Calculations on a film with its surfaces parallel to the (010) planes of Sc7Rh2Se2 (thickness t ≈ 14 Å (ordered-cell indices), Co substitution at the outermost Rh sites) with DFT-HSE06 yield a maximum spin magnetic moment on a single atom of 1.275 Bohr magnetons.
With DFT-r2SCAN, we obtain for CrGaSe3 (P-1) a maximum spin magnetic moment on a single atom of 3.046 Bohr magnetons.
With DFT-r2SCAN, we obtain for Cs2V5O13 (I4mm) a maximum spin magnetic moment on a single atom of 0.602 Bohr magnetons.
With DFT-PBEsol, we obtain for a H_O center (site 7 of 7) in Zn3Mo2O9 (P2_1/m) (substitution level 1/18) (remark: doubtful: two programs disagree under PBEsol) a maximum spin magnetic moment on a single atom of 0.417 Bohr magnetons.
Calculations on Mn2InTaO6 (R3) with WC yield a maximum spin magnetic moment on a single atom of 4.258 Bohr magnetons.
With DFT-r2SCAN, we obtain for NiAgCu2 (R3m) (remark: doubtful) a maximum spin magnetic moment on a single atom of 0.391 Bohr magnetons.
Calculations on Ag2MnI4 (P-42m) with DFT (LDA) yield a maximum spin magnetic moment on a single atom of 4.619 Bohr magnetons.
With HSE06+D3(BJ), we obtain for Hf2VS2Se4 (Cm) a maximum spin magnetic moment on a single atom of 1.715 Bohr magnetons.
Calculations on RbKFe2Se4 (C2) with DFT-r2SCAN yield a maximum spin magnetic moment on a single atom of 3.418 Bohr magnetons.
Calculations on a (010) film of Ba3Cu2O5 (about 8 Å thick (on the ordered crystal's own axes), with Sr for the outermost Ba) with DFT-HSE06 yield a maximum spin magnetic moment on a single atom of 0.418 Bohr magnetons.
Calculations on GdBiS3 (Cm) with DFT-HSE06 yield a maximum spin magnetic moment on a single atom of 6.860 Bohr magnetons.
Calculations on a neutral H vacancy in Cs2PdH2 (Pnnm) (30-atom cell) with mBEEF (remark: doubtful: the result may have an error that comes from the set-up or the analysis) yield a maximum spin magnetic moment on a single atom of 0.185 Bohr magnetons.
With DFT-r2SCAN, we obtain for a (11-20)-oriented surface of BaVF6 (R-3m) (3.7 Å thin film) a maximum spin magnetic moment on a single atom of 0.836 Bohr magnetons.
Calculations on a (100)-oriented surface of MnAg3S4 (I-42m) (5.6 Å thin film) with HSE12s yield a maximum spin magnetic moment on a single atom of 3.499 Bohr magnetons.
With DFT-HSE06, we obtain for a (100)-oriented surface of perovskite GdNiO3 (Pnma) (8.2 Å thin film) a maximum spin magnetic moment on a single atom of 6.935 Bohr magnetons.
With AM05, we obtain for SrLaFeSnO6 (Pc) (remark: not the ground state) a maximum spin magnetic moment on a single atom of 3.908 Bohr magnetons.
Calculations on a (110)-oriented surface of β-Ni2P2O7 (5.0 Å thin film) with DFT-HSE06 (remark: not the ground state) yield a maximum spin magnetic moment on a single atom of 1.756 Bohr magnetons.
Calculations on TlFeF6 (R-3) with DFT (LDA) yield a maximum spin magnetic moment on a single atom of 4.062 Bohr magnetons.
With HSEsol, we obtain for a (100)-oriented surface of InMnF3 (Ama2) (4.1 Å thin film) (remark: not the ground state) a maximum spin magnetic moment on a single atom of 4.249 Bohr magnetons.
With DFT-r2SCAN, we obtain for the (101) surface of Tl2MnCl2Br4 (I4/mmm) (5.7 Å film) a maximum spin magnetic moment on a single atom of 3.097 Bohr magnetons.
With DFT-PBEsol, we obtain for Ba2MnWO6 (I4/mmm) (remark: not the ground state) a maximum spin magnetic moment on a single atom of 4.199 Bohr magnetons. When Ba2MnWO6 (cubic double perovskite, Fm-3m) is measured, the ordered moment is 4.5 μB (for Mn, 2 K, neutron powder diffraction).
Calculations on a V_In^0 center (site 2 of 3) in ordered In0.75Al0.25N (Pmn2_1) (calculated in a cell of 32 atoms) with DFT-r2SCAN (remark: doubtful) yield a maximum spin magnetic moment on a single atom of 0.661 Bohr magnetons.
Calculations on a (110)-oriented surface of MnCoO4 (Imma) (4.0 Å thin film) with HISS yield a maximum spin magnetic moment on a single atom of 2.732 Bohr magnetons.
Calculations on a neutral O vacancy (site 2 of 5) in LiUBO5 (P21/c) (32-atom cell) with DFT-PBEsol (remark: doubtful) yield a maximum spin magnetic moment on a single atom of 1.004 Bohr magnetons.